Calculated properties

B1WC gives trigonal SiSn (P3m1) (biaxially strained by -1.5% in the (0001) plane) a theoretical band gap Eg of 1.14 eV.

PBEsol predicts that tetragonal SiGe4C3 (I-42m) (biaxially strained by +1.5% in the (100) plane) has a strain energy of 5.114 meV per atom and a half-trace of the in-plane stress tensor (compression negative) of 3.906 GPa.

PET-OMat-S (machine-learned potential) gives CeLu2In3 (P4/mmm) a formation energy of -0.40 eV/atom.

HSE06 gives SC16 GaAs a theoretical band gap Eg of 0.00 eV. Experimentally, GaAs (F-43m) has a band gap of 1.42 eV (300 K, bulk).

PBEsol predicts that hexagonal Hf5Sb4 (P63/mcm) has a compression modulus of 122 GPa.

PET-MAD-S 1.6 (machine-learned potential) predicts that tetragonal Nb8V (I4/mmm) has a Hill-averaged shear modulus GH of 15.45 GPa, an aggregate Young's modulus Y (VRH) of 44.41 GPa, an elastic stiffness constant C11 of 165.0 GPa, an elastic stiffness constant C12 of 95.06 GPa, an elastic stiffness constant C13 of 94.67 GPa and an elastic stiffness constant C33 of 164.9 GPa.

BLYP gives rhombohedral Ni2AuSn4 (R-3m) a theoretical band gap Eg of 0.00 eV.

PBEsol+DMFT predicts that rhombohedral Fe3Ni5 (R-3m) (biaxially strained by -0.8% in the (0001) plane) has a largest persistent d-electron local moment in the paramagnet of 1.829 μB and a largest instantaneous d-shell moment m_inst of 2.381 μB.

PBEsol gives Co2Ir3Al4 (Pmmm) (spins up-up-down) a largest on-site spin moment of 1.774 μB, an electronic DOS in a window of about ±0.4 eV centered on the Fermi energy of 0.768 states/eV per atom and a spin polarisation of the electronic states near the Fermi level of -17.56 %.

PBEsol predicts that tetragonal Fe7Pd9 (I4/mmm) (biaxially strained by -0.5% in the (110) plane) (remark: not the ground state) has a magnetization M of 0.24 Bohr magnetons per atom.

r2SCAN gives tetragonal ScAuIn5 (P4/mmm) (uniaxial strain ε = -1% along [001]) a mean lateral strain ε_lat of 0.377 %.

PBEsol predicts that orthorhombic PuIn2 (Cmmm) (remark: not the ground state) has a volume of 23.5 Å³/atom.

r2SCAN predicts that orthorhombic LiZrNO (Pmmn) has a volume of 10.9 Å³/atom.

PBEsol predicts that Li3AgY4Se8 (P-3m1) has a Debye temperature from elastic constants of 267.8 K.

HISS predicts that monoclinic LiNb13O33 (C2/m) (under +2.25% shear between [100] and [010]) (remark: doubtful: the cells may differ in a second way, such as a distortion that only some of them made, so their differences needn't come from the stated change) has a theoretical band gap Eg of 4.00 eV.

MACE-MPA-0 (machine-learned potential) gives SrMgLa2O5 (Immm) a softest optical mode frequency at q = 0 (negative if unstable) of -77.35 cm-1.

MACE-MPA-0 (machine-learned potential) gives monoclinic In6NSb2PAs2 (Cm) (biaxially strained by +2.4% in the (001) plane) a strain energy of 7.373 meV per atom and a half-trace of the in-plane stress tensor (compression negative) of 1.730 GPa.

r2SCAN gives monoclinic Cu2InAlO4 (P2/m) (biaxially strained by -1% in the (100) plane) a direction-averaged hole mass mh (harmonic mean) of 1.166 m₀, a strain energy of 1.879 meV per atom and a half-trace of the in-plane stress tensor (compression negative) of -2.295 GPa.

AM05 gives PbGe7 (P-4m2) an electronic DOS in a window of about ±0.2 eV centered on the Fermi energy of 0.087 states/eV per atom.

r2SCAN predicts that cubic TiF3Cl (Pm-3m) (remark: doubtful: the run may have ended in a false, metastable or unconverged electronic or spin state) has an electronic DOS in a window of about ±0.2 eV centered on the Fermi energy of 1.379 states/eV per atom and a spin polarisation of the electronic states near the Fermi level of 8.09 %.

LDA predicts that orthorhombic CdSiAs2 (Amm2) has an electronic DOS in a window of about ±0.4 eV centered on the Fermi energy of 0.263 states/eV per atom.

HSE06 gives SrPb2Br6 (R-3m) (remark: doubtful: it includes the strain energy of another functional's geometry) a formation energy of -1.47 eV/atom.

HSE06 predicts that SiO2 (P6322) has a volume of 16.0 Å³/atom. Measurements on SiO2 (P3121) find a volume of 12.62 Å³/atom (diffraction).

r2SCAN gives rhombohedral Tl2NiV3O8 (R-3m) a largest on-site spin moment of 1.780 μB.